Within r²SCAN, rock-salt ThC in Fm-3m is found to have a calculated band gap of 0.00 eV. In experiments on it, the band gap is 0 eV (a metal, no gap). Within our DFT code (LDA, rigid bands), CN|Ge2Si3|CH3 with 12×10¹² electrons per cm² is found to have a Stark shift of Eg of 147 meV, a gate bias (VG) of -3.15 V and a SiO₂-equivalent thickness of the total gate capacitance of 1.88 nm. Within r²SCAN, HfPd in Cmcm is found to have an E_form of -0.68 eV atom⁻¹. Experiment gives it a formation enthalpy of -134.8 kJ/mol (high-temperature mixing calorimetry at 1400 K). Within r²SCAN, Ruddlesden-Popper Sr2CoO4 is found to have a mean atomic volume of 12.8 Å³/atom. K5AlS4 in I222 was studied in HSE06, where its calculated lowest direct bandgap equals 3.49 eV. Within r²SCAN+U, CrVO5 in C2 is found to have a crystal density of 3.42 g/cc. Within PBE, BaScGe in I4/mmm is found to have a mean atomic volume of 30.7 Å³/atom. SnS with 10^19.1 sodium dopant atoms per cubic centimetre, synthesized at 400 °C with the anion share set to 1 was studied in our DFT code (r²SCAN), where its log₁₀(p/cm⁻³) equals 19.81, its acceptor level measured from the valence-band edge equals 0.00141 eV and its supersaturation of the dopant equals -0.278 eV. Within our DFT code (PBEsol), AlN: AlN with 2 Ge added, and 2 Al and 1 N removed, in charge state +1, structure 4f26b8 is found to have a total energy change from the initial state of -1.28 eV. Within HSE06, BaP3 in C2/m is found to have a calculated band gap of 0.43 eV. Within our DFT code (PBEsol), GaN: GaN with 2 Mg added, and 2 Ga and 1 N removed, in charge state −1, structure cb88f5 is found to have a total energy change from the initial state of -0.59 eV. tricobalt tellurate (Co3TeO6) in R3 was studied in r²SCAN+U, where its mean atomic volume equals 10.8 Å³/atom. In experiments on Co3TeO6 (C2/c), the volume is 11.28 Å³/atom (292 K, diffraction). Within r²SCAN, YSc(PO4)2 in I-4m2 is found to have a clamped-ion permittivity ε∞ computed with the r2SCAN functional of 3.34. Within r²SCAN, TbErH4 in P4/mmm (remark: 4f moments left out) is found to have a net spin moment of 0.00 μ_B/atom. Within r²SCAN, GdNiBC in P4/nmm is found to have a crystal density of 8.05 g/cc, an energy relative to competing phases of -18 meV atom⁻¹, an energy of cohesion of 6.16 eV atom⁻¹ and a total DOS at the Fermi energy of 0.19 per eV per atom. YScAl2O6 in Pmn21 was studied in r²SCAN, where its E_form equals -3.59 eV atom⁻¹. NdPaN2Se in P2/m was studied in r²SCAN, where its K0 equals 120 GPa. Zr5Sn2Si in Cmcm was studied in r²SCAN, where its mean atomic volume equals 21.6 Å³/atom. The (0001) surface of BiSCl in P-3m1 was studied in r²SCAN+rVV10, where its surface energy equals 0.12 J/m2. Within PBE, the (010) facet of CsNi4S4 in Cmmm (no spin) is found to have a surface energy of 0.17 J/m2. Ba2MgTeO6 in Fm-3m was studied in r²SCAN+rVV10, where its mean atomic volume equals 13.3 Å³/atom. a 10 nm layer of Ga23In13N36:Ba was studied in VASP (HSE06 on PBE+U geometries), where its defect level (VBM = 0) equals 1.027 eV, its nonradiative electron capture barrier equals 0.112 eV, its log10(τ_SRH) equals -8.61 s and its log10 internal QE at 10 A/cm^2 drive equals -1.25 %. KNaThP2 in P-3m1 was studied in r²SCAN+rVV10, where its net spin moment equals 0.00 μ_B/atom. Within r²SCAN, Co2ZnGa in I4/mmm is found to have an E_form of -0.07 eV atom⁻¹.